First-principles data

Experimentally, LuVO3 (Pnma) has an ordered moment of 1.2 μB (single crystal, for V, single-crystal neutron diffraction and spherical neutron polarimetry). LuVO₃ perovskite was studied in OFR2, where its density of states within about 0.4 eV of the Fermi energy equals 0.382 states/eV per atom, its spin polarization near EF equals 99.95 % and its largest local magnetic moment (spin contribution) equals 1.806 μB.
Within r2SCAN meta-GGA, a (001) slab of Mg₆Ga₅Al (Immm) (t_film = 6.4 Å) is found to have an average nearest-neighbour interatomic distance of 2.825 Å, a film thickness t from the outermost nuclear positions of 4.448 Å and a minimum interatomic distance of 2.728 Å.